First-principles data

When trigonal Ti5HfCN5 (P3m1) is calculated with HSE06 hybrid DFT, the V/N is 10 Å³/atom.
We ran DFT-LDA on orthorhombic TeSeO4 (Pmc21) (remark: doubtful: it includes the strain energy of another functional's geometry) and found that its mixing energy relative to SeO2 and TeO2 in the Pmc21 structure is -10.23 meV atom⁻¹.
We ran PET-OMAD-S (machine-learned potential) on orthorhombic Ca2HfZr3Ir4 (C222) and found that its shear sound speed (polycrystalline) is 1.905 km/s and its elastic-constant Debye temperature TD is 228.9 K.
When Pd2AuCu (P4/mmm) is calculated with PET-OMat-S (machine-learned potential), the compression modulus is 146 GPa.
When rhombohedral CaLaS2 (R-3m) is calculated with DFT (PBEsol) (remark: without LO-TO splitting), the highest phonon wavenumber at q = 0 (without LO–TO splitting) is 271 cm^-1.
We ran MACE-MPA-0 (machine-learned potential) on orthorhombic TaNb2V3Mn6 (Cmmm) and found that its Hill shear modulus is 79.47 GPa, its Hill-averaged Young's modulus is 214.6 GPa, its highest phonon frequency at q = 0 for the cell used in the calculation is 289.3 cm^-1, its mixing energy relative to NbVMn2 and TaVMn2 in the P4/mmm structure is -1.157 meV atom⁻¹, its Hill-averaged Poisson ratio is 0.350 and its polycrystalline longitudinal sound velocity is 6.221 km/s.
When tetragonal NaLiRaSnSe4 (I-4) (+3.6% uniaxial strain along [001], other dimensions held) is calculated with HSE06 hybrid DFT, the calculated Eg is 2.9 eV.
We ran BEEF-vdW on VAsO5 (P4/nmm) and found that its hole conductivity effective mass (directional harmonic mean) is 2.140 m₀.
We ran GFN1-xTB (tight binding) on GeSi5C2 (Amm2) and found that its DOS near EF (about ±0.2 eV) is 0.153 states/eV per atom.
We ran PET-OMat-S (machine-learned potential) on Nb3CrC4 (Pm-3m) (-2% biaxial strain in the (001) plane) (remark: without LO-TO splitting) and found that its highest phonon wavenumber at q = 0 (without LO–TO splitting) is 628 cm^-1.
We ran r2SCAN meta-GGA on BaSrBeAs2 (Cmc21) and found that its ρ_calc is 4.396 g/cm³, its average nearest-neighbor distance is 2.650 Å, its lattice parameter a is 4.162 Å, its lattice parameter b is 16.19 Å, its c-axis lattice parameter is 8.608 Å and its avg. NN distance at the Be site (4 neighbors) is 2.560 Å.
When trigonal Sc2InN3 (P-3m1) (-3.6% biaxial strain in the (0001) plane, other dimensions held) is calculated with GW (G0W0 from r2SCAN), the calculated Eg is 1.9 eV.
We ran PET-OMat-S (machine-learned potential) on hexagonal YZrPt4Al2 (P-6m2) and found that its V/N is 18 Å³/atom.
When SnO2 (P42/mnm) at ambient pressure is measured, the volume is 11.97 Å³/atom (diffraction). When rutile SnO2 (P42/mnm) (at 5 GPa) is calculated with rigid-ion Morse (force field), the V/N is 12 Å³/atom.
When monoclinic K2PdS3 (C2/m) is calculated with DFT (PBEsol), the formation energy per atom is -0.7 eV per atom.
When cubic Pt3Al (Pm-3m) (+0.8% biaxial strain in the (110) plane) is calculated with HISS+SOC, the DOS near EF (about ±0.2 eV) is 0.471 states/eV per atom, the mean Fermi velocity ⟨vF⟩ is 4.282 10⁵ m/s, the E_strain is 2.255 meV atom⁻¹ and the avg. in-plane stress (+ = tension) is 3.346 GPa.